First-principles data

Calculations on CrPSe₄ in P1̄ with HSE06 yield a computed E_gap of 1.58 eV.
With HSE06, we obtain for RbPuF₆ (rubidium plutonium fluoride) in R3̄ a computed E_gap of 3.78 eV.
Calculations on the Ag-Au-In compound Ag₃Au₆In in P2₁/m with HSE06 yield a computed E_gap of 0.00 eV.
Calculations on guanajuatite (bismuth triselenide) with HSE06 yield a computed E_gap of 1.53 eV. Measurements on Bi2Se3 (rhombohedral alpha, R-3m) find a band gap of 0.35 eV.
With HSE06, we obtain for RbCuAmS₃ (rubidium copper americium sulfide) in Cmcm a computed E_gap of 0.00 eV.
With HSE06, we obtain for Ag₂CdO₄ (silver cadmium oxide) in I4₁/amd a computed E_gap of 1.98 eV.
With HSE06, we obtain for Sr₂NiIrO₆ (strontium nickel iridium oxide) in P2₁/c a computed E_gap of 2.00 eV.
Calculations on InTa₂F₁₁ (indium tantalum fluoride) in Ibam with HSE06 yield a computed E_gap of 4.03 eV.
With HSE06, we obtain for the Ni-Pd-Pt compound NiPd₂Pt in C2/m a computed E_gap of 0.00 eV.
With r²SCAN, we obtain for the Ba-Sn compound BaSn₃ in P6₃/mmc a computed E_gap of 0.00 eV. Measurements on it find a band gap of 0 eV (metallic, no gap).
Calculations on Y6GeSi2Te3 in C2/m with HSE06 yield a computed E_gap of 0.00 eV.
Calculations on Ag₆NiCl₁₂ (silver nickel chloride) in R3̄ with HSE06 yield a computed E_gap of 0.00 eV.
Calculations on PbCrO₃ (lead chromium oxide) in Pm3̄m with HSE06 yield a computed E_gap of 0.00 eV.
With r²SCAN, we obtain for the Er-Pd-Sn compound ErPd₂Sn in Fm3̄m (remark: 4f levels left out) a computed E_gap of 0.00 eV. Experiment gives ErPd2Sn (Fm-3m) a band gap of 0 eV (a metal, no gap).
Calculations on CaMnMo2O8 in I-4m2 with r²SCAN+U yield a computed E_gap of 3.61 eV.
With r²SCAN, we obtain for LaEuAl2O6 in Imm2 a computed E_gap of 0.00 eV.
Calculations on ZnCr₂O₆ (zinc chromium oxide) in C2/m with HSE06 yield a computed E_gap of 2.31 eV.
With r²SCAN+U, we obtain for BaLa₂TiO₅ (barium lanthanum titanium oxide) in Immm a computed E_gap of 0.00 eV.
Calculations on the Ti-Nb-Mn compound TiNbMn in Imma with r²SCAN yield a computed E_gap of 0.00 eV.
Calculations on Na2Cu2CrS4 in Cm with HSE06 yield a computed E_gap of 0.00 eV.
Calculations on C₉H₉ClN₄O in P1̄ with HSE06 yield a computed E_gap of 4.45 eV.
Calculations on C₁₄H₁₁BrClNO in P1̄ with HSE06 yield a computed E_gap of 2.92 eV.
Calculations on magnesium tungsten oxide in P2/c with HSE06 yield a computed E_gap of 4.41 eV. Experimentally, it has a band gap of 4.06 eV (wolframite, monoclinic).
Calculations on CsK2LaBr6 in R3 with HSE06 yield a computed E_gap of 5.81 eV.